First-principles data

PBE+D3(BJ) predicts that rhombohedral BiScSTe$_2$ in R3m has a bulk elastic modulus of 45 GPa.
PET-OMat-S (machine-learned potential) predicts that tetragonal TiO$_2$ in P4$_2$/mnm (on the lattice of SnO2) has a bulk elastic modulus of 78 GPa. When unstrained TiO2 (rutile, P42/mnm) is measured, the bulk modulus is 213.6 GPa (single crystal, 298 K, isothermal, ultrasonic).
CHGNet 0.3.0+D3(BJ) (machine-learned potential) gives CdI2-type MgI$_2$ (+1.2% biaxial strain in the (0001) plane) an average volume per atom of 34 A^3/atom. In experiments on unstrained MgI2 (P-3m1), the volume is 34.18 Å³/atom (150 K, diffraction).
HSE06@PBE predicts that wurtzite ZnSe in P6$_3$mc has a computed band gap of 2.2 eV. As measured, ZnSe (P63mc) has a band gap of 2.8 eV (wurtzite, 300 K, direct).
DFT-r2SCAN gives monoclinic Sc$_4$O$_3$S$_3$ in P2/m an electron band mass of 0.24 m0.
DFT-PBE predicts that orthorhombic Sr$_2$TiPbO$_6$ in Amm2 (at 9 GPa) has a lattice parameter along the a axis of 7.995 Å, a b-axis lattice constant of 5.768 Å, a c of 5.787 Å, a density of 6.550 g/cm^3, a mean NN distance of 2.066 Å and a minimum first-shell distance around Sr of 2.610 Å.
DFT-PBEsol predicts that cubic BaSrZr$_2$O$_6$ in Fm-3m (on the lattice of BaSrRu2O6) has a computed E$_g$ (direct) of 3.405 eV.
PET-OMat-S (machine-learned potential) predicts that orthorhombic WMoN$_2$ in Pnnm (-1.6% biaxial strain in the (001) plane) has an E(ε) − E(0) of 11.13 meV per atom and a mean in-plane stress (negative in compression) of -10.86 GPa.
MACE-MPA-0 (machine-learned potential) predicts that orthorhombic TiNiSi$_4$ in Amm2 has an average volume per atom of 13 A^3/atom.
SevenNet-0 (machine-learned potential) predicts that rhombohedral RuNi$_4$Si$_{10}$ in R-3m has an average volume per atom of 14 A^3/atom.
vdW-DF-cx gives elpasolite Cs2LiLaCl6 in Fm-3m (+2.25% shear strain between [001] and [110]) a computed E$_g$ (direct) of 4.688 eV.
DFT-r2SCAN gives tetragonal Ru$_4$Pt$_2$NiAl$_7$ in P4mm (-2.4% uniaxial strain along [110], other dimensions held) (remark: doubtful) an E(ε) − E(0) of 9.545 meV per atom.
DFT-r2SCAN predicts that orthorhombic CoNi$_3$ in Cmmm (+2% biaxial strain in the (001) plane, other dimensions held) has a computed band gap of 0.0 eV.
DFT (LDA) gives a sheet of SnSe (+1.2% biaxial strain in its plane) an E(ε) − E(0) of 2.709 meV per atom and a mean normal membrane stress (tension positive) of 0.788 N/m.
DFT (LDA) gives B2 CaCd a near-Fermi-level density of states (DOS, window half-width ≈ 0.2 eV) of 0.603 states/eV per atom and an average band velocity magnitude at E$_F$ of 7.107 10⁵ m/s.
GFN1-xTB (tight binding) predicts that GaAl6PAs6 in Imm2 has an average volume per atom of 22 A^3/atom.